Q: What does N12-SX give for a (110)-oriented MgScGa surface [F-43m] (9.0 Å film)?
A: The ionization potential is 3.9 eV.

Q: What does r²SCAN give for the (11-20) surface of Ge2SeTe [R3m] (4.1 Å film)?
A: The ionization potential is 5.1 eV.

Q: What does LAK give for a sheet of PbO [Pnma] (2 layers)?
A: The ionization potential is 4.7 eV.

Q: What does r²SCAN give for a (010)-oriented MgCdZnSe3 surface [Imm2] (4.2 Å film)?
A: The ionization potential is 6.2 eV.

Q: What does TASK give for a substitutional selenium impurity at the arsenic site in a sheet of AsP3 (1 in 12) (remark: doubtful)?
A: The ionization potential is 5.3 eV.

Task: estimate the HISS result for the (100) surface of CdHg2Se2Te [Cmc21] (6.6 Å film).
Answer: ionization potential 6.3 eV

Task: estimate the HSE06 result for the (100) surface of AgZnPO4 [I-4] (5.1 Å film).
Answer: ionization potential 7.9 eV

Q: What does PBEsol give for a (11-20)-oriented surface of SrSnO3 (strontium stannate) [R-3c] (5.8 Å film)?
A: The ionization potential is 5.6 eV.
Experiment gives SrSnO3 (Pnma) an ionisation energy of 8.024 eV (film, 11 nm, in situ UPS).

Task: estimate the rev-vdW-DF2 result for a sheet of PtTeCl2 [P-1] (1 layer).
Answer: ionization potential 7.0 eV

Q: What does SG4 give for a (11-20)-oriented surface of BaNiF6 (barium hexafluoronickelate(IV)) [R-3m] (3.7 Å film)?
A: The ionization potential is 7.9 eV.

Q: What does PBEsol give for a (11-20) slab of Ga4N3P (about 8 Å thick (on the ordered crystal's own axes))?
A: The ionization potential is 4.9 eV.

Q: What does r2SCAN+rVV10 give for a (100)-oriented KNa2CrO4 surface [I-42m] (8.6 Å film)?
A: The ionization potential is 3.9 eV.

Task: estimate the r²SCAN result for a (010)-oriented MgHgSe2 surface [Cm] (8.6 Å film).
Answer: ionization potential 6.1 eV

Task: estimate the r2SCAN+D4 result for a (11-20)-oriented Ga3AlPAs3 surface [P3m1] (5.9 Å film).
Answer: ionization potential 5.7 eV

Task: estimate the HSE06 result for the (11-20) surface of KAsF6 [R-3m] (15.0 Å film).
Answer: ionization potential 11.3 eV

Task: estimate the PBEsol result for the (11-20) surface of CsSnSb [P63mc] (9.0 Å film).
Answer: ionization potential 3.5 eV

Task: estimate the AM05 result for a (100)-oriented MgZn2S3 surface [I-4m2] (7.7 Å film).
Answer: ionization potential 6.2 eV

Q: What does r2SCAN+rVV10 give for a (110)-oriented B2CS surface [I-42d] (5.8 Å film)?
A: The ionization potential is 5.4 eV.

Task: estimate the HSE06 result for a (11-20)-oriented CsYMnBr6 surface [P312] (10.5 Å film).
Answer: ionization potential 7.1 eV

Task: estimate the LDA result for a (010) film of Cs2HOCl (about 9 Å thick (on the ordered crystal's own axes), with K for the outermost Cs).
Answer: ionization potential 4.9 eV

Task: estimate the HSE06 result for a (11-20)-oriented BaCdOS surface [P63mc] (6.3 Å film).
Answer: ionization potential 5.3 eV

Q: What does PBEsol give for a (010)-oriented Mg6SSe5 surface [C2/m] (5.7 Å film)?
A: The ionization potential is 4.6 eV.

Q: What does r2SCAN+rVV10 give for a (110)-oriented wurtzite-stannite copper cadmium germanium selenide surface (10.4 Å film)?
A: The ionization potential is 5.0 eV.

Task: estimate the HSE06 result for the (010) surface of Pb5S4Te [Immm] (12.1 Å film).
Answer: ionization potential 4.7 eV